Calculated properties

## Ta2P (Pnma)
OFR2 results
mean atomic volume: 15.6 Å^3/atom

## TaRh2Al5 (Cm)
PET-OMAD-S (machine-learned potential) results
lowest ω_opt(Γ) (< 0 if imaginary): 53.87 cm⁻¹

## WRu6Ti5 (Cmmm)
MS-PBEl results
mean atomic volume: 14.5 Å^3/atom

## Co2Ag3Al3 (P4/mmm), at a pressure of 5 GPa
MACE-MPA-0 (machine-learned potential) results
mean atomic volume: 14.0 Å^3/atom

## Ti3Ag3Au (Cmmm)
GGA-PBEsol results
cell parameter a: 4.686 Å
cell length b: 20.90 Å
unit-cell parameter c: 4.687 Å
theoretical density: 9.609 g/cm3
mean nearest-neighbour (NN) spacing: 2.748 Å
d_min(Au–first shell): 2.734 Å

## CaTiN2 (I41/amd)
PET-OMAD-S (machine-learned potential) results
formation energy: -1.39 eV atom⁻¹

## Ga2Al4AsBi5 (P3m1), (11-20)-plane biaxial strain: +1%
MACE-MPA-0 (machine-learned potential) results
mean atomic volume: 31.6 Å^3/atom

## GaAl4AsSb4 (Imm2), at a pressure of 2 GPa
r²SCAN results
cell parameter a: 4.258 Å
cell length b: 21.29 Å
unit-cell parameter c: 5.997 Å
theoretical density: 4.519 g/cm3
mean nearest-neighbour (NN) spacing: 2.563 Å
d_min(Al–first shell): 2.446 Å

## chalcopyrite CdGeP2 (I-42d), I-4 configuration
GGA-PBEsol results
mean atomic volume: 22.1 Å^3/atom
experiment: CdGeP2 (I-42d): volume = 22.15 Å³/atom (diffraction)

## Sc5IrGa2 (I4/mmm)
GGA-PBEsol results
density of states within about 0.2 eV of the Fermi energy: 0.929 states/eV per atom
Hill-averaged shear modulus GH: 30.94 GPa
Hill-averaged Young's modulus: 83.75 GPa
elastic tensor component C11: 153.4 GPa
elastic tensor component C12: 52.57 GPa
elastic tensor component C13: 84.13 GPa

## MnCu2B4 (Immm)
SCAN+rVV10 results
magnetic moment: 0.41 Bohr magnetons per atom

## RhAu4 (Immm)
MS0 results
remark: doubtful: it includes the strain energy of another functional's geometry
formation energy: 0.11 eV atom⁻¹

## Ag3PTe2S2 (Pc)
GGA-PBEsol results
CBM effective mass: 0.18 mₑ

## Zr3TeS5 (P31m)
r2SCAN+D3(BJ) results
mean atomic volume: 24.7 Å^3/atom

## L12 VRh3, (111)-plane biaxial strain: +1.6%
TPSS results
mean atomic volume: 13.8 Å^3/atom
experiment: unstrained VRh3 (Pm-3m): volume = 13.66 Å³/atom (diffraction)

## Hf5ZrSe8 (P1), +1% uniaxial strain along [001]
GGA-PBEsol results
mean atomic volume: 21.3 Å^3/atom

## BaPdRhGe2 (F222), I-4m2 configuration
r²SCAN results
theoretical density: 7.429 g/cm3
mean nearest-neighbour (NN) spacing: 2.658 Å

## V3NbMn2 (P4/mmm)
GGA-PBEsol results
theoretical density: 7.713 g/cm3
mean nearest-neighbour (NN) spacing: 2.502 Å
cell parameter a: 2.878 Å
unit-cell parameter c: 9.245 Å
Mn-site bond length averaged over the 14 nearest neighbours: 2.664 Å

## Sr2FeO4 (I4/mmm), spins parallel
WC results
density of states within about 0.4 eV of the Fermi energy: 0.376 states/eV per atom
spin polarisation near the Fermi level: -66.23 %
highest spin moment of any atom: 2.515 Bohr magnetons
experiment: Sr2FeO4 (I4/mmm): ordered moment = 3.5 μB (for Fe, the largest in a cycloid that falls to 1.9 μB, at 1.8 K, by neutron diffraction, on a powder)

## HfTa6P4 (P-6m2)
GGA-PBEsol results
remark: without LO-TO splitting
top zone-centre optical mode: 456 cm⁻¹

## Lu2ZnGe2 (Immm)
GGA-PBEsol results
Debye characteristic temperature from elastic data: 275.7 K

## Pd6CuAuIn2 (P-1), (001)-plane biaxial strain: +1.6%
GGA-PBEsol results
mean atomic volume: 15.7 Å^3/atom

## ReFe (C2/m)
r²SCAN results
mean atomic volume: 12.5 Å^3/atom

## SnReF6 (R-3), same cell size and shape as PbReF6
r²SCAN results
magnetic moment: 0.38 Bohr magnetons per atom

## rhombohedral BiAlO3
GGA-PBEsol results
Hill-averaged shear modulus GH: 81.96 GPa
Hill-averaged Young's modulus: 206.1 GPa
elastic tensor component C11: 308.6 GPa
elastic tensor component C12: 121.9 GPa
elastic tensor component C13: 52.46 GPa
elastic tensor component C33: 232.8 GPa

## ScNb3Co8 (R3m)
MACE-MPA-0 (machine-learned potential) results
lowest ω_opt(Γ) (< 0 if imaginary): 65.58 cm⁻¹

## RhPtAgAl (F-43m), at 10 GPa
r²SCAN results
cell parameter a: 6.129 Å
theoretical density: 12.49 g/cm3
mean nearest-neighbour (NN) spacing: 2.654 Å
d_min(Pt–first shell): 2.654 Å
longest Pt–X distance (X = first-shell neighbor): 2.654 Å
relative change in volume ΔV/V0: -4.652 %

## PtPdZnGa (P4mm)
HSEsol results
mean atomic volume: 14.0 Å^3/atom

## C8H18N2S4 (C2/m)
rVV10 results
formation energy: -0.16 eV atom⁻¹

## Fe2Pd9Bi (I4/mmm), I4/mmm ordering, 56% unlike pairs
r²SCAN results
mean atomic volume: 15.3 Å^3/atom

## AgIn8 (I4/mmm), at a pressure of 2 GPa
r²SCAN results
relative change in volume ΔV/V0: -3.916 %

## La2YSbP (Pmc21)
vdW-DF3-opt1 results
density of states within about 0.2 eV of the Fermi energy: 0.956 states/eV per atom